Simulation summary

Task: estimate the PBE result for tetragonal Co6Zn2BN [P4/mmm].
Answer: volume per atom 10.6 Å3/atom

Q: What does revPBE give for monoclinic Nb6C5 [C2/m] (+2.4% uniaxial strain along [100])?
A: The D(E) averaged from about 0.4 eV below to about 0.4 eV above EF is 0.358 states/eV per atom.

Q: What does vdW-DF-C09 give for hexagonal HfZrN2 [P-6m2] (+0.75% biaxial strain in the (10-10) plane)?
A: The D(E) averaged from about 0.2 eV below to about 0.2 eV above EF is 0.270 states/eV per atom, the strain energy is 2.403 meV/atom and the mean biaxial stress (tension positive) is 4.197 GPa.

Task: estimate the PBEsol result for Ba2Mn2Sb2O [P63/mmc] (-1% biaxial strain in the (0001) plane).
Answer: magnetic moment per atom 1.36 μB/atom

Q: What does GLLB-SC give for orthorhombic PbCdSeTe [Pmm2]?
A: The hole eff. mass (directional harmonic avg.) is 0.605 m₀.

Task: estimate the PBE+D3(BJ) result for monoclinic ZrPtS4 [P2/m].
Answer: electron band mass 0.42 m₀

In experiments on unstrained InSe (hexagonal), the Debye temperature is 190 K.
Task: estimate the PBEsol result for orthorhombic indium monoselenide [Pnnm] (on the lattice of InS) (remark: doubtful).
Answer: GH 23.08 GPa, isotropic Young's modulus in the Voigt–Reuss–Hill (VRH) scheme 61.41 GPa, isotropic Poisson ratio (VRH) 0.330, longitudinal wave velocity of the polycrystalline aggregate 3.614 km/s, polycrystalline transverse sound velocity 1.820 km/s and elastic-constant Debye temperature TD 213.4 K

Task: estimate the PBE+D3(BJ) result for Cs3BrI2 [C2/m].
Answer: calculated energy band gap 3.80 eV

As measured, unstrained Mg2GeO4 (Fd-3m) has a volume of 10.01 Å³/atom (diffraction).
Task: estimate the PBEsol result for cubic magnesium orthogermanate [Fd-3m] (-1% biaxial strain in the (110) plane).
Answer: volume per atom 9.9 Å3/atom

Task: estimate the PET-OMat-S (machine-learned potential) result for a sheet of RuBr3 (remark: without LO-TO splitting).
Answer: ω_max(Γ) 225 cm-1

Q: What does PBEsol0 give for monoclinic In3AlB2P6 [Cm] (at 2.5 GPa)?
A: The calculated smallest direct gap is 1.304 eV.

When Ta2O5 (Pmmm) is measured, the volume is 12.73 Å³/atom (diffraction).
Task: estimate the PBE result for orthorhombic tantalum pentoxide [Pbam].
Answer: volume per atom 18.0 Å3/atom

Q: What does LDA give for a sheet of Nb2Se3Te (+3% biaxial strain in its plane)?
A: The calculated energy band gap is 0.00 eV.

Task: estimate the PBEsol result for rhombohedral AlGaS3 [R32].
Answer: c13 56.45 GPa, c33 171.3 GPa, c44 35.76 GPa, isotropic Poisson ratio (VRH) 0.306, longitudinal wave velocity of the polycrystalline aggregate 6.562 km/s and polycrystalline transverse sound velocity 3.469 km/s

Q: What does r²SCAN give for triclinic Ba3SrMo4O16 [P1] (remark: doubtful)?
A: The electron band mass is 2.55 m₀.

Q: What does PBEsol give for orthorhombic VRe3P4 [Pmm2] (remark: doubtful: it includes the strain energy of another functional's geometry)?
A: The ΔEf is -0.43 eV atom⁻¹.